Computed values

- ordered ZnS0.5Se0.5 (No. 115): Stillinger-Weber (force field) bulk modulus B 84 GPa
- δ′-dititanium nitride (No. 141), ε_biax = +2% in the (100) plane: GGA-PBEsol unit-cell edge length c 8.950 Å, ρ 4.776 g/cm³, average nearest-neighbor distance 2.046 Å, smallest first-neighbour distance of titanium 2.043 Å, distance from Ti to its farthest first-shell neighbor 2.104 Å, out-of-plane strain ε⊥ for the (100) orientation -0.929 % [measured: unstrained Ti2N (I41/amd): a = 4.149, c = 8.786 Å (powder neutron diffraction); unstrained Ti2N (P42/mnm): density 4.91 g/cm³ (X-ray density)]
- ZrTiO4 (Pmma), -3% biaxial strain in the (001) plane: GGA-PBEsol strain energy per atom 19.73 meV/atom, average in-plane stress (tensile positive) -8.048 GPa
- 8H-zinc sulfide, ε_biax = +2% in the (0001) plane: DFT-LDA CBM effective mass 0.16 m_0 [measured: unstrained ZnS (hexagonal (C6v)): electron mass 0.28 m_e (single crystal)]
- Sr6Ru2ZnO12 (C2/m), -2.4% biaxial strain in the (001) plane: PET-OMAD-S+D3(BJ) (machine-learned potential) cell volume per atom 12.8 Å3/atom
- Ge2 Sc2 Te5 (No. 164): r2SCAN+rVV10 E_f -0.77 eV per atom
- Bi1 Mn2 O6 Sb1 (No. 146), spin-polarized, FM: HSE magnetic moment 0.80 μ_B/atom
- ordered CdSe0.5Te0.5 (No. 115), ε_biax = +1% in the (001) plane: Stillinger-Weber (force field) (remark: without LO-TO splitting) maximum zone-center phonon frequency (no LO-TO splitting) 240 cm⁻¹
- gallium nitride, 4 GPa: GGA-PBEsol lowest ω_opt(Γ) (< 0 if imaginary) 136.2 cm⁻¹, orientationally averaged electronic relative permittivity εr,∞ 5.727, static refractive index n(0) averaged over directions 2.393, optical birefringence (extraordinary minus ordinary) 0.037 [measured: GaN (P63mc) at ambient pressure: refractive index 2.33; GaN (hexagonal, P63mc) at ambient pressure: electronic permittivity 5.35 (298 K)]
- C4 Hf3 Nb1 (No. 221): MACE-MPA-0 (machine-learned potential) longitudinal sound velocity vl (polycrystalline) 7.043 km/s, polycrystalline transverse sound velocity 4.222 km/s, ΘD (elastic) 602.9 K
- Fe3 Y1 (No. 166), ε = +1.5% along [0001], all other strain components zero: r²SCAN density of states within about 0.4 eV of the Fermi energy 0.904 states/eV per atom, electron spin polarization in an energy window around EF -65.88 %, largest local magnetic moment (spin contribution) 2.726 μB, strain energy per atom 2.282 meV/atom, axial stress under uniaxial loading (tensile positive) 3.065 GPa [measured: unstrained Fe3 Y1 (R-3m): ordered moment 1.77 μB (polycrystal, for Fe, 2 K, mean over Fe sites)]
- ordered AlP0.5As0.5 (No. 198): HSEsol calculated energy gap 1.30 eV
- Hf1 O8 Sn3 (No. 3): mBJ calculated smallest direct gap 3.859 eV
- B2 C3 Hf2 Ti3 (No. 8): PET-OMat-S (machine-learned potential) (remark: without LO-TO splitting) maximum zone-center phonon frequency (no LO-TO splitting) 653 cm⁻¹
- Pb1 Sn1 (No. 119): GGA-PBEsol cell volume per atom 29.0 Å3/atom
- thortveitite-type indium germanate (No. 12), 3 GPa: r²SCAN distance from In to its farthest first-shell neighbor 2.217 Å, relative volume change -2.015 %